First-principles data

At the r2SCAN level, Ba3ZrTi2O9 in Pmm2, No. 25 (biaxially strained by +2.4% in the (001) plane) shows an energy difference ΔE with respect to the unstrained lattice of 14.59 meV per atom and a mean in-plane normal stress in the tension-positive convention of 7.138 GPa.
At the PBEsol level, SiC in P63/mmc, No. 194 (+2% strain along [11-20], no Poisson relaxation) shows a DOS within ~0.2 eV of E_F of 0.111 states/eV per atom.
According to rSCAN, CaPbF4 in P4/mmm, No. 123 has a CBM effective mass of 0.87 m_e.
At the rev-vdW-DF2 level, Al2SbBi in P-4m2, No. 115 shows a mean atomic volume of 32 Å³/atom.
Measurements on TiPtSi (Pnma) find a = 6.335, b = 3.801, c = 7.336 Å (powder XRD, on the paper's own axes). At the PBEsol level, TiPtSi in Pnma, No. 62 shows a density ρ of 10.32 g/cm³, a ⟨d_NN⟩ of 2.463 Å, an a of 6.302 Å, a length of lattice vector b of 3.780 Å, a unit-cell parameter c of 7.327 Å and a mean distance between the platinum site and the 12 closest atoms of 2.740 Å.
As measured, Ba2BiTaO6 (R-3) has a band gap of 3.2 eV (film, 40 nm, optical absorption). At the PBE0@PBE level, Ba2BiTaO6 in R-3, No. 148 (biaxially strained by -3% in the (10-10) plane) shows a theoretical min. direct gap of 3.871 eV.
According to rev-vdW-DF2, Ti in P6/mmm (at 8 GPa) has a frequency of the lowest Γ-point optical mode (negative values denote imaginary frequencies) of 135.4 cm⁻¹.
At the vdW-DF2 level, Rb4GeS4 in P-43m, No. 215 shows a hole conductivity effective mass (directional harmonic mean) of 5.545 m_e.